Formula	Symmetry	System	Theory	Remark	Result	observed
Nb7Ni	Im-3m	keeping the V7Ni lattice	DFT (LDA)	-	DOS near EF (about ±0.2 eV) 0.695 states/eV per atom; highest spin moment of any atom 0.000 μ_B	-
Rh3SbZn2	P-3m1	under uniaxial strain of -2.4% in the [11-20] direction	mBEEF	-	DOS near EF (about ±0.2 eV) 0.366 states/eV per atom	-
MnS3Sn	P21/m	-	DFT-PBEsol	-	DOS near EF (about ±0.2 eV) 0.373 states/eV per atom; spin polarisation of the electronic states near the Fermi level -55.08 %; highest spin moment of any atom 2.658 μ_B	-
B4Cr2MgV	Pmmm	-	AM05	-	DOS near EF (about ±0.2 eV) 0.435 states/eV per atom	-
NbRu4Ta3	I4/mmm	under uniaxial strain of -0.8% in the [110] direction	DFT-r2SCAN	-	DOS near EF (about ±0.2 eV) 0.757 states/eV per atom; elastic strain energy 1.175 meV atom⁻¹; σ (uniaxial, tension positive) -2.927 GPa	-
Ti3Mo4	I4/mmm	-	r2SCAN-L	-	DOS near EF (about ±0.2 eV) 1.421 states/eV per atom	-
CuO3Sr2	Immm	-	BLYP	-	DOS near EF (about ±0.2 eV) 0.118 states/eV per atom	-
Ni7W	I4/mmm	-	DFT-PBEsol	-	DOS near EF (about ±0.2 eV) 1.024 states/eV per atom	-
Br6Na2U	Fm-3m	-	PBEsol+SOC	doubtful	DOS near EF (about ±0.2 eV) 0.698 states/eV per atom	-
Ba2RhPdSn4	Amm2	-	BEEF-vdW	-	DOS near EF (about ±0.2 eV) 0.475 states/eV per atom	-
GaMn2O6V	R3	-	DFT-r2SCAN	-	DOS near EF (about ±0.2 eV) 0.244 states/eV per atom; spin polarisation of the electronic states near the Fermi level 100 %; highest spin moment of any atom 4.140 μ_B	-
PSnTi2	P63/mmc	-	AM05	-	DOS near EF (about ±0.2 eV) 0.784 states/eV per atom	-
BaCuZn3	Pm-3m	-	LAK	-	DOS near EF (about ±0.2 eV) 0.557 states/eV per atom	-
CuSeTeV6	P-6	keeping the Ti6CuTeSe lattice	DFT-HSE06	-	DOS near EF (about ±0.2 eV) 0.612 states/eV per atom	-
Sn3Se4Te2	P3m1	-	DFT (LDA)	-	DOS near EF (about ±0.2 eV) 0.499 states/eV per atom	-
NpN	P63/mmc	-	DFT-PBEsol	-	DOS near EF (about ±0.2 eV) 1.756 states/eV per atom; avg. Fermi velocity vF 1.457 10⁵ m/s; spin polarisation of the electronic states near the Fermi level 47.00 %; isotropic shear modulus μ (Hill approximation) 60.40 GPa; Hill-averaged Young's modulus 160.7 GPa; highest spin moment of any atom 2.551 μ_B	NpN (Fm-3m): ordered moment 1.4 μB (polycrystal, for Np)